DFT results

compound  space group  system  measured  theory  remark  volume [Å³/atom]
Hg$_{2}$S$_{2}$Te$_{3}$Zn$_{3}$  #160  +0.5% biaxial strain in the (10-10) plane  -  Stillinger-Weber (force field)  -  26.8
Cd$_{3}$Mg$_{2}$S$_{2}$Se$_{4}$Zn  #1  -  -  HSE06  -  25.8
Ta4W5  P-3m1  -  -  PBEsol  -  16.4
Au$_{2}$LaSi$_{2}$  #139  -  volume 19.15 Å³/atom (diffraction)  HSEsol  -  19.0
ordered Ta$_{0.5}$Nb$_{0.5}$As  #44  -  -  PBEsol  -  17.1
antifluorite magnesium methanide  -  -  -  HISS  -  13.0
BaO$_{8}$Ta$_{2}$Ti  #164  -  -  HSE06  -  17.0
NiV$_{5}$  #10  -  -  PBEsol  doubtful: it relaxed to a cell whose proportions differ from the given one's by over 8%  12.5
CuRh$_{5}$  #123  at 8 GPa  -  PET-OMat-S (machine-learned potential)  -  13.3
InGaSe2I2  P1  -  -  PET-OMat-S+D3(BJ) (machine-learned potential)  -  32.5
tantalum diantimonide  #71  -  -  PBEsol  -  23.5
beta-trisilicon tetranitride  #176  -  volume 10.40 Å³/atom (295 K, diffraction)  TM  -  10.4
AlHf$_{2}$  #189  -  -  LDA  -  19.2
In$_{5}$N$_{4}$  #166  -  -  rVV10  -  15.0
Mg$_{2}$S$_{3}$TeZn$_{2}$  #38  at 4 GPa  -  PET-OMat-S (machine-learned potential)  -  22.5
Al$_{4}$As$_{2}$NP  #156  -  -  r2SCAN  -  18.9